First-principles data

CsRbScInF6 (F-43m) by PBE => calculated density 3.948 g/cm³, mean distance to the closest neighbouring atom 2.359 Å, a-axis length 9.390 Å, mean nearest-neighbour (NN) distance of cesium for a coordination number of 12 3.334 Å, mean nearest-neighbour (NN) distance of rubidium for a coordination number of 12 3.334 Å
NbP (niobium monophosphide) (I41md), (110) facet, slab thickness = 4.7 Å by PBE (remark: doubtful: it includes the strain energy of another functional's geometry) => surface energy 2.0 J/m2
TaSiC2 (P63mc), (11-20) facet, slab thickness = 8.1 Å by PBE => mean distance to the closest neighbouring atom 1.921 Å, film thickness measured between the outermost atomic centers 6.691 Å, shortest nearest-neighbor distance 1.814 Å
Hf4ZrC5 (C2/m) by PBEsol => shortest nearest-neighbor distance 2.299 Å
In6Al2P6SbAs (Cm) by BLYP+D3(BJ) => electron effective mass 0.07 m₀
α-zirconium, (11-20) facet, slab thickness = 8.1 Å by PBE => surface energy 1.7 J/m2; vs observed: Zr (α (hcp), P63/mmc): mean surface energy 1.9 J/m²
AlBSb2 (R3m), neutral Al vacancy, 28-atom cell, from the pure elements by PBEsol => formation energy 0.4 eV
β-GaSe (P63/mmc), sheet, 2 layers by LDA => electron affinity χ 4.0 eV; vs observed: GaSe (phase not stated): electron affinity 3.35 eV
WSn2 (P6222), (0001) surface, 10.0 Å film by PBEsol => workfunction 4.1 eV
1T-PtSe2 (P-3m1) by r2SCAN => electronic DOS g(EF) 0.212 states/eV per atom, average electron speed at the Fermi level 3.951 10⁵ m/s
3C-carborundum (F-43m) by LDA => longitudinal acoustic velocity (polycrystalline average) 12.21 km s⁻¹, speed of sound (shear waves, polycrystal) 7.671 km s⁻¹, Debye temperature (elastic) 1160 K; vs observed: longitudinal speed of sound 11.2 km/s (cubic), Debye temperature 1200 K (3C, quoted as acoustic-phonon Debye temperature, approximate); SiC (phase not stated): transverse speed of sound 7.3 km/s
CaGa2GeTe (P63mc) by PBE (remark: doubtful) => electronic density of states near the Fermi level (within about 0.2 eV) 0.047 states/eV per atom
BaZnOS (barium zinc oxysulfide) (Cmcm), (100) facet, slab thickness = 9.8 Å by optB88-vdW => electron affinity χ 2.0 eV
K2Sn2AsSb (P3m1) by MACE-MPA-0+D3(BJ) (machine-learned potential) => ΔHf -0.4 eV per atom
GaAl5As5P (Pmm2) by GFN1-xTB (tight binding) => bulk modulus B 66 GPa
L12 HfAl3 (Pm-3m) by PBEsol => volume per atom 17 Å^3/atom
ScBiSb2Se3Te3, atomically thin sheet by SCAN (remark: doubtful) => VBM depth below vacuum 5.7 eV
V2Te3 (R-3) by LAK => electronic density of states near the Fermi level (within about 0.4 eV) 0.650 states/eV per atom, near-EF spin polarization 89.14 %, highest spin magnetic moment among all atomic sites 2.205 μ_B
Ga4AlAs5 (R3m), neutral As vacancy (site 2 of 5), 30-atom cell, from the pure elements by optB88-vdW (remark: doubtful: it includes the strain energy of another functional's geometry) => formation energy 2.9 eV
TaSiAs (P4/nmm), (100) facet, slab thickness = 7.0 Å by LDA => electronic density of states near the Fermi level (within about 0.2 eV) 0.630 states/eV per atom
A-type scandium(III) oxide, (0001) facet, slab thickness = 11.1 Å by PBEsol => mean distance to the closest neighbouring atom 2.101 Å, film thickness measured between the outermost atomic centers 9.605 Å, shortest nearest-neighbor distance 2.021 Å
MgCdZnO3 (Cm), neutral H interstitial, 36-atom cell, from the pure elements by PET-OMAD-S (machine-learned potential) => formation energy 0.5 eV
Ba3SSe2 (P-6m2), neutral Ba vacancy (site 2 of 4), 36-atom supercell, elemental reference states by PBE => formation energy 6.4 eV
In2PAs (P3m1), neutral native In interstitial, simulation box of 32 atoms by r2SCAN+D3(BJ) => calculated energy of the lowest unoccupied state relative to the highest occupied state 0.000 eV
WSSe (P-3m1), atomically thin sheet, layer number N = 1 by HSE06@PBE (remark: doubtful) => electron affinity χ 2.9 eV
Sc5AlN6 (P2/m), Se-for-N substitution (site 3 of 4), 1 out of 12 by r2SCAN => substitutional energy 3.7 eV
C54 titanium disilicide, In-for-Si substitution, doped at 1 in 24, biaxially strained by +2.4% in the (001) plane by SevenNet-l3i5 (machine-learned potential) => substitutional energy 1.3 eV
Ti2V2Si3Ge (Fmm2) by PBEsol => mean nearest-neighbour (NN) distance of silicon for a coordination number of 12 2.709 Å
alpha-germanium(II) sulfide, atomically thin sheet, 3-layer slab by vdW-DF-cx => VBM depth below vacuum 5.0 eV; vs observed: GeS (orthorhombic layered, Pnma): ionisation energy 5.74 eV (XPS)
HfZrSi2O8 (I-4m2), neutral O vacancy (site 1 of 2), simulation box of 36 atoms by PBE => calculated widest gap in the density of states around EF 2.868 eV, calculated energy of the lowest unoccupied state relative to the highest occupied state 2.868 eV
WMo3SeSTe6 (Pm) by rev-vdW-DF2 => volume per atom 24 Å^3/atom
HfSnTeSSe2, atomically thin sheet by LAK (remark: doubtful) => electron affinity χ 5.5 eV